First-principles data

HSE06+D3 gives SiCl4 (I-42m) a calculated E_g (direct) of 7.488 eV.
PET-OMat-S (machine-learned potential) gives Mo2GaC (#160) an elastic stiffness constant C44 of 117.7 GPa, a Poisson's ratio (Voigt–Reuss–Hill average) of 0.283, a longitudinal sound velocity v_l (polycrystalline) of 6.009 km/s, a polycrystalline shear wave velocity of 3.304 km/s and a θ_D^el of 461.9 K.
PBEsol predicts that SrAc2S2H4 (#139) has a static ε_r of 13.6.
HSE06 gives IrAg7 (#225) a wavenumber of the lowest-lying optical phonon at the Brillouin zone centre (negative if imaginary) of 75.25 cm-1.
MACE-MPA-0 (machine-learned potential) predicts that AgCuAl6 (P4/mmm) has a formation energy of 0.01 eV/atom.
r²SCAN+rVV10 gives Cs2SrZn2Se3S (#8) a formation energy of -1.44 eV/atom.
HSE06 predicts that LiO (C2/m) (at 6 GPa) has a calculated E_g (direct) of 5.352 eV. When LiO (P63/mmc) at ambient pressure is measured, the optical gap is 3.0 eV (powder, 295 K, UV/Vis diffuse reflectance).
rMGGAC gives CaCd2As2 (#139) (on the lattice of CaAg2As2) a calculated band gap E_g of 0.00 eV.
r2SCAN gives MgAg2ZrSe4 (I-42m) a formation energy of -0.91 eV/atom.
r2SCAN predicts that CsRb3Ca4As2Sb2 (#107) has a mass per unit volume of 3.374 g/cc, an average nearest-neighbor distance ⟨d_NN⟩ of 3.259 Å, an a-axis lattice constant of 7.453 Å, a lattice constant c of 16.71 Å, an average distance between Cs and its 14 nearest neighbours of 4.127 Å and an average distance between Rb and its 14 nearest neighbours of 4.144 Å.
HSE06 predicts that Ta3C2 (R-3c) has a volume of 12.7 Å³ per atom.
r2SCAN predicts that ordered AlAs0.8Sb0.2 (#44) (on the lattice of Ga5As4Sb) has an average nearest-neighbor distance ⟨d_NN⟩ of 2.471 Å and a mean bond length between the Al site and its 4 nearest neighbours of 2.496 Å.
HSE06 gives Cu2Ni3Sn2 (#166) a volume of 13.9 Å³ per atom.
PBEsol predicts that MgBe3O4 (#8) has a polycrystalline shear wave velocity of 5.336 km/s and a θ_D^el of 883.2 K.
PBEsol predicts that MgHg2S3 (#9) (+1.2% uniaxial strain along [010]) (remark: without LO-TO splitting) has a highest phonon wavenumber at q = 0 (without LO–TO splitting) of 341 cm-1.
OFR2 predicts that LaPtAsO6 (#149) (remark: doubtful) has a conduction-band effective mass of 1.57 m_e.
LAK gives PbRuTeO6 (P312) a volume of 14.5 Å³ per atom.
HSE06 predicts that Y2CoCuC (#123) (on the lattice of Y2CoPdC) has a D(E) averaged from about 0.2 eV below to about 0.2 eV above E_F of 0.299 states/eV per atom and a maximum site-projected spin moment of 0.146 Bohr magnetons.
PET-OMAD-S (machine-learned potential) predicts that SrCd2SnSi (#107) has a formation energy of -0.29 eV/atom.
PBEsol gives MoAlB4 (#191) an electrical resistivity at 300 K of 23.7 uOhm cm.
r2SCAN gives LiYSe2 (#156) a volume of 25.3 Å³ per atom.
PBEsol gives Cr2CoAl3 (#123) (remark: not the ground state) a polycrystalline shear wave velocity of 3.893 km/s and a θ_D^el of 551.7 K.
HISS predicts that fluorite-type nickel disilicide has a D(E) averaged from about 0.2 eV below to about 0.2 eV above E_F of 0.217 states/eV per atom and a mean Fermi speed of 7.875 10⁵ m/s.
r2SCAN predicts that CoBi2O6 (#162) (+2.4% uniaxial strain along [0001]) has a wavenumber of the lowest-lying optical phonon at the Brillouin zone centre (negative if imaginary) of 33.97 cm-1.
PBEsol gives Zr2CB (#51) a wavenumber of the lowest-lying optical phonon at the Brillouin zone centre (negative if imaginary) of 84.93 cm-1.
HSE06 predicts that Pt3S8 (#148) has a formation energy of -0.13 eV/atom.
AM05 gives NaMg2AlS4 (#121) (remark: doubtful) a hole conductivity effective mass (directional harmonic mean) of 1.873 m_e.
HSE06 predicts that V2B3 (#63) has a volume of 8.1 Å³ per atom. In the lab, V2B3 (Cmcm) shows a volume of 8.41 Å³/atom (diffraction).
r²SCAN+D3(BJ)+SOC gives VWGe2Si2 (#12) a formation energy of -0.19 eV/atom.
PBEsol predicts that CoPt2Fe2 (#107) has an elastic stiffness constant C13 of 203.3 GPa, an elastic stiffness constant C33 of 292.0 GPa, an elastic stiffness constant C44 of 125.2 GPa, a maximum site-projected spin moment of 2.955 Bohr magnetons, a Poisson's ratio (Voigt–Reuss–Hill average) of 0.324 and a longitudinal sound velocity v_l (polycrystalline) of 4.945 km/s.
PBEsol predicts that LaIrAsO (#129) has a compression modulus of 114 GPa.
PBEsol gives Y4ZnAl (#123) (remark: without LO-TO splitting) a highest phonon wavenumber at q = 0 (without LO–TO splitting) of 233 cm-1.